| compound | space group | case | observed | method | remark | result |
|---|---|---|---|---|---|---|
| Fe4RhPd3 | C2/m | - | - | r2SCAN | - | crystal density 9.81 g cm⁻³; formation energy ΔE_cp relative to the most competing phases 49 meV/atom; cohesive energy (E_coh) 4.67 eV/atom; density of states at the Fermi level 0.67 per eV per atom |
| monoclinic K₂GeTeS₂ | No. 12 | - | - | r2SCAN | - | optical dielectric constant calculated with r2SCAN 4.20 |
| trigonal Bi₂LaLi₃ | No. 164 | start: HSE06 | - | G₀W₀@HSE06 | - | smallest direct quasiparticle gap from G0W0 on top of HSE06 1.26 eV; smallest vertical gap relative to the band gap E_g, both from HSE06-based G₀W₀ 0.87 eV |
| orthorhombic Tc₂CoCaO₆ | No. 26 | - | - | r2SCAN+U | the magnetic order is undecided | magnetization M 0.30 μB per atom |
| triclinic Li₂GeO₃ | No. 2 | - | Li2GeO3 (Cmc21): optical gap = 6.0 eV | r2SCAN | - | theoretical bandgap 4.36 eV |
| orthorhombic FeTlCs₂O₄ | No. 20 | - | - | r2SCAN | - | crystal density 5.90 g cm⁻³; formation energy ΔE_cp relative to the most competing phases 51 meV/atom; cohesive energy (E_coh) 3.82 eV/atom |
| cubic Pd₂NiLi | No. 225 | - | - | r2SCAN | - | magnetization M 0.35 μB per atom |
| orthorhombic GdLaO₃ | No. 62 | - | - | r2SCAN | - | atomic volume 15.8 Å³/atom |
| tetragonal Ni₈Co₄Y | No. 139 | - | - | r2SCAN | - | crystal density 8.52 g cm⁻³; formation energy ΔE_cp relative to the most competing phases 61 meV/atom; cohesive energy (E_coh) 4.72 eV/atom; density of states at the Fermi level 0.87 per eV per atom |
| rhombohedral Au₃BiI₆ | No. 148 | - | - | HSE06 | - | theoretical bandgap 2.83 eV |
| YZrSb | I4/mmm | (001) surface | - | r2SCAN | - | surface energy per unit area 0.88 J/m2 |
| monoclinic NaCoMoO₅H | No. 9 | - | - | r2SCAN+U | - | atomic volume 12.4 Å³/atom |
| Tm6InSn | Fm-3m | - | - | r2SCAN | 4f levels left out | theoretical bandgap 0.00 eV |
| cotunnite SrF₂ | - | - | SrF2 (Fm-3m): formation enthalpy = -1217.1 kJ/mol (298 K) | r2SCAN+rVV10 | - | E_f -4.27 eV/atom |
| trigonal Th₂CF₂ | No. 164 | - | - | r2SCAN+rVV10 | - | E_f -2.48 eV/atom |
| orthorhombic TaNaS₃ | No. 63 | - | - | rev-vdW-DF2 | - | theoretical bandgap 0.00 eV |
| BePdF6 | P-1 | - | - | r2SCAN+rVV10 | - | B_0 32 GPa |
| orthorhombic PtMgSi | No. 62 | - | - | r2SCAN | - | mismatch between the occupied parts of the Pt d band and the copper d band 1.51 eV |
| tetragonal MoTaBa₂O₆ | No. 123 | - | - | r2SCAN | - | magnetization M 0.00 μB per atom |
| cubic Pt₃Mn₅Sb₄ | No. 215 | - | - | PBE | - | maximum on-site magnetic moment 3.69 μ_B; net magnetization 0.65 T; modulus of the electron spin polarization P(E_F) 91 % |
| orthorhombic CrMgO₄ | No. 63 | - | - | r2SCAN | - | magnetization M 0.00 μB per atom |
| CdF2 | P42/mnm | - | CdF2 (CaF2 type, Fm-3m): density = 6.351 g/cm³ (powder, 303 K, X-ray diffraction); CdF2 (Fm-3m): cohesive energy = 3.32 eV per atom (heats of formation) | r2SCAN | - | crystal density 5.46 g cm⁻³; cohesive energy (E_coh) 3.39 eV/atom |
| Cd3Te2Cl2 | I213 | - | - | r2SCAN+rVV10 | - | E_f -0.83 eV/atom |
| orthorhombic Pb₆Rh₃Ba | No. 63 | - | - | r2SCAN | - | magnetization M 0.00 μB per atom |
| NbMnB | Cmcm | - | - | r2SCAN | - | magnetization M 0.00 μB per atom |
| monoclinic FeMnSiN₃ | No. 9 | - | - | r2SCAN | - | theoretical bandgap 0.47 eV |
| monoclinic ordered BaAs₀.₅P₂.₅ | No. 8 | - | - | r2SCAN+rVV10 | - | E_f -0.80 eV/atom |
| TaCrSi | Pnma | no spin | - | r2SCAN | - | crystal density 10.47 g cm⁻³; cohesive energy (E_coh) 5.76 eV/atom; density of states at the Fermi level 0.871 per eV per atom |
| rhombohedral InSbF₆ | No. 148 | - | - | HSE06 | - | theoretical bandgap 3.98 eV |
| K2Pb2TeSe2 | C2/c | - | - | r2SCAN+rVV10 | - | crystal density 5.01 g cm⁻³; cohesive energy (E_coh) 3.14 eV/atom |
| tetragonal LiRbS | No. 129 | - | - | r2SCAN+rVV10 | - | B_0 29 GPa |
| tetragonal AlGaPt | No. 127 | - | - | r2SCAN | - | E_f -0.60 eV/atom |